Calculated properties

crystal  symmetry  system  theory  remark  result  expt.
ordered Sn₀.₂₅Si₀.₂₅Ge₀.₅  P4̄m2, no. 115  ε_[001] = +2.4%, uniaxial  PET-MAD-S 1.6 (machine-learned potential)  -  min. optical phonon freq. at Γ (imag. as negative) 48.84 cm^-1  -
hcp molybdenum  -  -  WC  -  total density of states (TDOS) at E_F 1.292 states/eV per atom; avg. Fermi velocity v_F 5.289 10⁵ m/s  -
Hf₃Ti₂Ga₃ intermetallic  P6₃/mcm, no. 193  under biaxial strain of +1.6% in the (0001) plane, other dimensions fixed  PET-OMat-S (machine-learned potential)  -  E_strain 9.195 meV/atom; average in-plane stress (σ_xx + σ_yy)/2 (tensile > 0) 4.811 GPa  -
NbVCSi  R3m, no. 160  same cell size and shape as TiNbCSi  PBEsol  -  D(E) averaged from about 0.2 eV below to about 0.2 eV above E_F 0.904 states/eV per atom; avg. Fermi velocity v_F 3.469 10⁵ m/s  -
scandium iridium arsenide (ScIrAs)  P6̄2m, no. 189  -  LDA  -  calculated band gap E_g 0.00 eV  -
wurtzite indium monoantimonide  -  (112̄0) plane strained biaxially by +1%  PBE  -  min. optical phonon freq. at Γ (imag. as negative) 30.58 cm^-1  -
indium gallium aluminum nitride (InGaAlN₃)  Imm2, no. 44  -  PET-OMat-S (machine-learned potential)  without LO-TO splitting  highest optical phonon frequency at Γ 668 cm^-1  -
KLi7O4  P-43m  -  PBE+D3(BJ)  -  mean atomic volume 9.8 Å^3/atom  -
zinc-blende GaN  F-43m  -  PBEsol  -  Hill-averaged Poisson ratio 0.261; empirically predicted hardness H_V 16.14 GPa; aggregate compressional wave velocity V_P 7.355 km/s; polycrystalline transverse sound velocity 4.181 km/s; elastic Debye temperature θ_D 615.4 K  Knoop hardness 1830 kgf/mm² (zincblende); GaN (P63mc): Poisson's ratio 0.23 (biaxial strain, survey of literature data, x-ray lattice strain), transverse speed of sound 4.444 km/s (single crystal, average of measured single-crystal elastic constants), Debye temperature 600 K (298 K); GaN (wurtzite, P63mc): longitudinal speed of sound 8 km/s
NaInI2O6  Pc  -0.75% biaxial strain in the (001) plane  PBEsol  doubtful  orientationally averaged effective hole mass (harmonic average) 1.294 m_0  -
rock-salt rubidium bromide  Fm3̄m, no. 225  (110) plane strained biaxially by -1.5%  PBE  -  electron band mass 0.38 m_0  -
ordered Ga₀.₅Al₀.₅N  P3m1, no. 156  (0001) plane strained biaxially by +1.6%  r2SCAN  -  mean atomic volume 11.2 Å^3/atom  -
ordered LiAl₀.₂₅Ga₀.₇₅O₂  P1, no. 1  (001) plane strained biaxially by -2.4%  HSE06@PBE  -  calculated smallest direct gap 5.501 eV  -
metallic silver  -  -  revPBE  -  D(E) averaged from about 0.2 eV below to about 0.2 eV above E_F 0.281 states/eV per atom; avg. Fermi velocity v_F 13.79 10⁵ m/s; Hill shear modulus 24.76 GPa; Hill-averaged Young's modulus 67.22 GPa; elastic modulus C11 96.47 GPa; elastic modulus C12 69.67 GPa  shear modulus 30.3 GPa (293 K, isotropic aggregate), Young's modulus 83 GPa (fcc), C11 122 GPa (fcc), C12 92 GPa (fcc)
ordered AlAs₀.₇₅Sb₀.₂₅  Cm, no. 8  (010) plane strained biaxially by -0.5%  PBEsol  -  orientationally averaged effective hole mass (harmonic average) 0.212 m_0  -
IrPtCu₆ intermetallic  P6̄m2, no. 187  -  PET-OMat-S (machine-learned potential)  -  elastic modulus C44 42.55 GPa  -
HfSiO4  F-43m  +1% biaxial strain in the (001) plane  SevenNet-l3i5 (machine-learned potential)  -  E_strain 1.100 meV/atom; average in-plane stress (σ_xx + σ_yy)/2 (tensile > 0) 0.757 GPa  -
NbWMo2S5Se3  -  sheet, +1% biaxial strain in its plane  GFN1-xTB (tight binding)  -  D(E) averaged from about 0.2 eV below to about 0.2 eV above E_F 0.582 states/eV per atom; E_strain 1.726 meV/atom; average in-plane stress (tensile positive) 0.924 N/m  -
ordered Ta₀.₅Nb₀.₅N  Pmma, no. 51  -  PW91  -  D(E) averaged from about 0.2 eV below to about 0.2 eV above E_F 0.183 states/eV per atom  -
Pt2InAs  Pmn21  -  TPSS  doubtful: it includes the strain energy of another functional's geometry  heat of formation -0.33 eV/atom  -
Hf3Zn  Pmm2  -  vdW-DF-cx  -  D(E) averaged from about 0.2 eV below to about 0.2 eV above E_F 0.869 states/eV per atom  -
niobium zirconium carbide (NbZrC)  P3m1, no. 156  -  PBEsol  doubtful: it includes the strain energy of another functional's geometry  heat of formation -0.56 eV/atom  -
CoTe  P63/mmc  -1.5% biaxial strain in the (0001) plane  r2SCAN+SOC  -  mean atomic volume 17.0 Å^3/atom  -
nickel dichloride  -  2D sheet, same cell size and shape as ZnCl₂  PBE  -  magnetization M 0.67 μ_B/atom  -
alpha-lithium metaborate  -  uniaxial strain ∥ [001]: -2.25%, transverse dimensions constant  revPBE+D3  -  orientationally averaged effective hole mass (harmonic average) 2.323 m_0  -
Ge3Si  R-3m  +3% shear strain between [11-20] and [1-100]  GFN1-xTB (tight binding)  -  E_strain 2.599 meV/atom; shear stress σ_s 1.168 GPa  -
Ta₃SbO₁₀  Pm, no. 6  uniaxial strain ∥ [010]: +2.25%, transverse dimensions constant  PBE  -  average nearest-neighbor distance ⟨d_NN⟩ 1.958 angstrom; min. Sb–1NN distance 1.949 angstrom; maximum first-shell bond length around antimony 2.161 angstrom  -
CdS  P63mc  -1.5% uniaxial strain along [0001]  HSE06@PBE  -  calculated smallest direct gap 2.041 eV  unstrained CdS (zincblende, F-43m): band gap 2.4 eV (300 K, direct)
GST225  Cm, no. 8  -  LDA  -  mean atomic volume 29.9 Å^3/atom  -
manganese niobium oxide (MnNbO₄)  P2/c, no. 13  -  r2SCAN  not the ground state; doubtful  highest spin moment of any atom 3.239 μ_B  -
SnGe  R-3m  -1.5% biaxial strain in the (11-20) plane  MS2  -  D(E) averaged from about 0.2 eV below to about 0.2 eV above E_F 0.152 states/eV per atom; avg. Fermi velocity v_F 4.626 10⁵ m/s  -
NaO4I  I41/a  -  PW91  -  mean atomic volume 15.1 Å^3/atom  volume 14.18 Å³/atom (diffraction)